DFT results

Within PBEsol, monoclinic PtPdBr4 (space group Pc) (remark: without LO-TO splitting) is found to have a top optical phonon of 263 cm-1.
orthorhombic GeSi2O6 (space group C222) (+1.6% uniaxial strain along [001]) was studied in PBE, where its lattice constant a equals 5.138 Å, its lattice constant b equals 9.032 Å, its lattice constant c equals 5.789 Å, its density equals 2.779 g/cm³, its mean distance to the nearest neighbour equals 1.639 Å and its shortest distance from O to its first shell of neighbours equals 1.622 Å.
Within PBEsol, monoclinic ordered Al0.5Ga1.5O3 (space group Cm) is found to have a volume of 10 Å³/atom.
Within PBE, monoclinic Al2InScN4 (space group Pm) is found to have a density of 4.396 g/cm³, a mean distance to the nearest neighbour of 1.957 Å, a lattice constant a of 5.199 Å, a lattice constant b of 3.314 Å, a lattice constant c of 5.914 Å and a β of the conventional cell of 90.15 °.
Within PBE, orthorhombic ordered GaAs0.25Sb0.75 (space group Amm2) is found to have an energy of formation of -0.2 eV/atom.
Within PBE, a sheet of LuLaTe6 (+0.75% biaxial strain in its plane) is found to have an energy relative to the unstrained cell of 1.471 meV/atom and a mean in-plane stress, positive in tension of 1.259 N/m.
Within GFN1-xTB (tight binding), NiAs-type AlAs (space group P63/mmc) (remark: doubtful: it relaxed to a cell whose proportions differ from the given one's by over 8%) is found to have a volume of 17 Å³/atom. In the lab, AlAs (F-43m) shows a volume of 22.67 Å³/atom (diffraction).
tetragonal AgTa (space group P4/nmm) (on the lattice of ZrAg) was studied in r2SCAN (remark: without LO-TO splitting), where its top optical phonon equals 140 cm-1.
tetragonal Ga2ZnGeO6 (space group I4/m) was studied in PBEsol, where its calculated smallest direct gap equals 0.522 eV.
Ba2HgGeO5 (space group Pmm2) was studied in SCAN, where its density of states within about 0.2 eV of the Fermi level equals 0.136 states/eV per atom.
Within GFN1-xTB (tight binding), Cu (space group Fm-3m) (at 10 GPa) is found to have a volume of 13 Å³/atom. As measured, Cu (Fm-3m) at ambient pressure has a volume of 11.50 Å³/atom (diffraction).
Within B3PW91, trigonal SnTiSe4 (space group P3m1) (remark: doubtful: the step to a band edge, which was taken from another method's bands, may not hold here) is found to have a calculated smallest direct gap of 1.211 eV.
Within r2SCAN, hexagonal ordered CaS0.5Se0.5 (space group P-6m2) is found to have a calculated smallest direct gap of 3.271 eV.
Within PBEsol, HfTiCu2Ge2 (space group I4mm) (+3.6% biaxial strain in the (110) plane, other dimensions held) is found to have a mean distance to the nearest neighbour of 2.604 Å, a shortest distance from Cu to its first shell of neighbours of 2.566 Å and a longest distance from Cu to its first shell of neighbours of 3.015 Å.
cubic NiNbSi (space group F-43m) (at 6 GPa) was studied in PET-OMAD-S (machine-learned potential), where its lowest optical phonon at the zone centre (negative if imaginary) equals 272.6 cm⁻¹.
trigonal Zn2Cd2S3Se (space group P3m1) (on the lattice of Mg2Zn2S3Se) was studied in r2SCAN (remark: without LO-TO splitting), where its top optical phonon equals 355 cm-1.
Within LDA, cubic Cr4NiMgO8 (space group F-43m) (+3.6% biaxial strain in the (111) plane, other dimensions held) is found to have a net moment of 0.9 μB/atom.
monoclinic Mo2W2SeS7 (space group Cm) was studied in PET-OMat-S+D3(BJ) (machine-learned potential), where its bulk modulus equals 59 GPa.
orthorhombic PbTiCSn (space group Pmm2) was studied in LDA, where its energy of formation equals 0.4 eV/atom.
orthorhombic TiPbBa2O6 (space group Pmm2) (-3.6% uniaxial strain along [100]) was studied in r2SCAN, where its lattice constant a equals 4.004 Å, its lattice constant b equals 8.301 Å, its lattice constant c equals 4.306 Å, its density equals 7.260 g/cm³, its mean distance to the nearest neighbour equals 2.134 Å and its shortest distance from Pb to its first shell of neighbours equals 2.017 Å.
Within PBE, WTiCN (space group P-3m1) (+1.5% biaxial strain in the (0001) plane, other dimensions held) is found to have a density of states at the Fermi level of 0.690 states/eV per atom.
Within LDA, monoclinic InSc4YN6 (space group C2/m) (remark: doubtful) is found to have a mean electron mass of 0.33 m_e.
orthorhombic Ga2InSb3 (space group Imm2) (-2% biaxial strain in the (001) plane) was studied in PET-MAD-S 1.6 (machine-learned potential), where its volume equals 30 Å³/atom.
monoclinic Al2GaN3 (space group Pm) (-0.5% uniaxial strain along [010]) was studied in HSE06@PBE, where its calculated smallest direct gap equals 4.314 eV. Experimentally, Al2GaN3 (alloy, P63mc) has a band gap of 4.87 eV (film, optical transmittance and reflectance).
orthorhombic Ni5Pt4Fe2Mn (space group Pmm2) was studied in LDA, where its lattice constant a equals 3.621 Å, its lattice constant b equals 3.640 Å, its lattice constant c equals 10.98 Å, its density equals 14.23 g/cm³, its mean distance to the nearest neighbour equals 2.539 Å and its shortest distance from Fe to its first shell of neighbours equals 2.512 Å.
Within PET-OMat-S (machine-learned potential), Ru3Ir2NiCu2 (space group C222) is found to have an energy of formation of 0.2 eV/atom.
trigonal B2CO (space group P3m1) was studied in rev-vdW-DF2, where its volume equals 7 Å³/atom.
Within LDA, SiGe (space group R-3m) is found to have a lattice constant a of 3.901 Å, a lattice constant c of 19.07 Å, a density of 3.993 g/cm³, a mean distance to the nearest neighbour of 2.360 Å and a shortest distance from Si to another atom of 2.332 Å.
Within PBE, TiSiO4 (space group F-43m) (at 1.5 GPa) (remark: doubtful) is found to have a hole mass (harmonic mean over directions) of 1.656 m_e.
trigonal CoRu5 (space group P-3m1) (-3% biaxial strain in the (0001) plane) was studied in PBE, where its volume equals 13 Å³/atom.
orthorhombic TaTiO4 (space group Cmmm) was studied in MS2, where its net moment equals 0.1 μB/atom.
Within PBEsol, trigonal ordered AgCl0.5Br0.5 (space group P3m1) is found to have a volume of 27 Å³/atom.